Simulation summary

formula & space group & system & experiment & functional & remark & result \\
\hline
monoclinic HfZrTiN & No. 8 & superlattice with a 2 + 2 repeat & - & SevenNet-0 (machine-learned potential) & - & volume per atom 16.7 Å3/atom \\
Ga2TeSSe & Cc & - & - & PET-OMAD-S (machine-learned potential) & - & formation energy -0.48 eV per atom \\
WPt & Pmma & - & - & r²SCAN-L & doubtful: it includes the strain energy of another functional's geometry & formation energy -0.18 eV per atom \\
monoclinic CdSSe$_2$ & No. 12 & - & - & SevenNet-0 (machine-learned potential) & - & VRH shear modulus G 10.61 GPa; Hill-averaged Young's modulus 29.92 GPa; max. Γ phonon freq. (computed cell) 220.4 cm-1; Poisson's ratio from the Hill-averaged bulk and shear moduli 0.410; longitudinal sound speed in the polycrystalline material 3.637 km/s; isotropic aggregate V$_S$ 1.422 km/s \\
cubic IrPtAl$_2$ & No. 225 & superlattice with a 1 + 1 repeat & - & SCAN & - & volume per atom 13.5 Å3/atom \\
tetragonal LaRuGe & No. 129 & - & - & r²SCAN & - & DOS near E$_F$ (about ±0.4 eV) 0.670 states/eV per atom; VRH shear modulus G 37.08 GPa; Hill-averaged Young's modulus 95.11 GPa; elastic modulus C$_{11}$ 166.6 GPa; elastic modulus C$_{12}$ 69.40 GPa; elastic modulus C$_{13}$ 39.07 GPa \\
Nb5RuSiGe & Pmm2 & 1 + 1 superlattice & - & r²SCAN+D3(BJ)-ATM & - & volume per atom 15.9 Å3/atom \\
Tl2Ag2SeS & P4mm & 1 + 1 superlattice & - & HSE & - & density 7.973 g/cm3; mean nearest-neighbor separation 2.880 Å; lattice constant a 4.287 Å; lattice parameter c 8.335 Å; average bond length from Se to its 4 closest atoms 2.787 Å; average bond length from S to its 4 closest atoms 2.680 Å \\
trigonal TiNbIr$_2$SiGe & No. 156 & superlattice with a 1 + 1 repeat & - & HSE & doubtful: it includes the strain energy of another functional's geometry & formation energy -0.87 eV per atom \\
chalcopyrite CuInS2 & I-42d & - & formation enthalpy = -222 kJ/mol (give or take 0.034, from 902 to 1,110 K, by Knudsen-cell mass spectrometry) & GGA-PBEsol & - & formation energy -0.52 eV per atom \\
hcp Al & P63/mmc & - & Al (Fm-3m): bulk modulus = 70 GPa (typical value) & HISS & - & compression modulus 84 GPa \\
Te$_2$Se & - & isolated sheet, bilayer, 0° twist, Te atop Se & - & HSE06+D3 & - & calculated minimum direct band gap 0.892 eV; adhesion energy between the two layers 0.161 J/m² \\